We ran DFT-r2SCAN on Cd2ZnMgTe4 in Cm and found that its a is 15.08 Å, its b-axis length is 4.531 Å, its unit cell dimension c is 7.871 Å, its density ρ is 5.172 g/cm3, its average nearest-neighbor distance is 2.734 Å and its conventional-cell β is 99.89 deg.
When LiInTe2 in P-3m1 (+0.75% uniaxial strain along [11-20]) is calculated with DFT-HSE06, the computed bandgap is 0.75 eV. As measured, unstrained LiInTe2 (chalcopyrite, I-42d) has a band gap of 1.46 eV.
When Rb4HClBr2 in P2/m is calculated with N12-SX (remark: doubtful), the directional harmonic mean hole mass ⟨1/mh*⟩⁻¹ is 4.694 m_e.
When Cd4S2SeTe in I-42m is calculated with DFT-HSE06, the computed minimum direct band gap is 1.567 eV.
When In2PtSc3 in P4/mmm is calculated with MACE-MPA-0 (machine-learned potential), the bulk modulus is 71 GPa.
We ran SevenNet-0 (machine-learned potential) on MoWN in P4/nmm (remark: without LO-TO splitting) and found that its top zone-centre optical mode is 651 cm-1.
We ran DFT-HSE06 on TiNbW2N4 in Pmm2 and found that its computed bandgap is 0.00 eV.
We ran vdW-DF3-opt2 on Cu2SbPS8 in C2 and found that its average volume per atom is 23.9 A^3/atom.
When CdZn4S3Te2 in P1 is calculated with Stillinger-Weber (force field), the bulk modulus is 77 GPa.
When Ir3CuY4 in Im-3m is calculated with r²SCAN+rVV10 (remark: doubtful: it includes the strain energy of another functional's geometry), the enthalpy of mixing ΔH_mix from the Pm-3m end members YIr and YCu is -30.60 meV/atom.
We ran r²SCAN+D3(BJ) on Cu3Ti in I4/mmm (lattice parameters set to TiAl3 values) and found that its density of electronic states g(E) within roughly 0.2 eV on either side of the Fermi level is 0.724 states/eV per atom, its average Fermi velocity is 2.903 10⁵ m/s, its spin polarization P close to the Fermi level is 36.66 % and its largest on-site spin moment is 0.692 Bohr magnetons.
When Janus SnSSe in P3m1 (+2% uniaxial strain along [11-20]) is calculated with r²SCAN+D3(BJ), the total energy per atom referenced to zero strain is 3.152 meV/atom and the uniaxial stress (tension positive) is 2.042 GPa.
When Ba4O3 in P-43m (+1.2% biaxial strain in the (111) plane) is calculated with DFT-r2SCAN, the average volume per atom is 32.2 A^3/atom.
When NbLi3O4 in C2/m is calculated with MACE-MPA-0 (machine-learned potential), the average volume per atom is 9.8 A^3/atom. Experiment gives it a volume of 9.39 Å³/atom (20 K, diffraction).
When In2HgSe4 in P-42m is calculated with DFT-PBEsol (remark: without LO-TO splitting), the top zone-centre optical mode is 206 cm-1.
We ran DFT-HSE06 on FeNi7 in Fm-3m and found that its average volume per atom is 11.1 A^3/atom.
We ran DFT-PBEsol on monoclinic AlNbO4 in C2/m and found that its elastic Debye temperature θD is 623.2 K.
We ran DFT-r2SCAN on CdZn3O4 in P-4m2 (-0.5% uniaxial strain along [001]) and found that its average volume per atom is 12.8 A^3/atom.
We ran DFT-PBEsol on Be4HgS5 in I-4m2 (-3% strain along [110], no Poisson relaxation) and found that its computed minimum direct band gap is 2.055 eV.
We ran PET-OMat-S (machine-learned potential) on SnNi10Sb in C2/m and found that its Hill shear modulus is 64.71 GPa, its aggregate Young's modulus Y (VRH) is 173.2 GPa, its highest Γ-point phonon frequency of the simulation cell is 278.1 cm-1, its enthalpy of mixing ΔH_mix from the Cmmm end members Ni5Sb and Ni5Sn is -0.928 meV/atom, its Voigt-Reuss-Hill Poisson ratio ν_VRH is 0.338 and its longitudinal sound velocity vl (polycrystalline) is 5.301 km/s.
When GaIn2N2As in P3m1 is calculated with MACE-MPA-0 (machine-learned potential), the bulk modulus is 87 GPa.
When rock-salt SrO (uniaxial strain ∥ [111]: -0.8%) is calculated with DFT-HSE06, the computed minimum direct band gap is 4.878 eV. Experimentally, unstrained SrO (NaCl structure, Fm-3m) has a smallest direct gap of 5.79 eV (2 K, at X).
We ran DFT-PBEsol on CuRuY in Imma and found that its formation enthalpy is -0.27 eV/atom.
We ran DFT-PBEsol on SrH4O2Cl2 in C2/m and found that its formation enthalpy is -1.58 eV/atom. Measurements on SrH4O2Cl2 (C2/c) find a formation enthalpy of -1438 kJ/mol (298 K).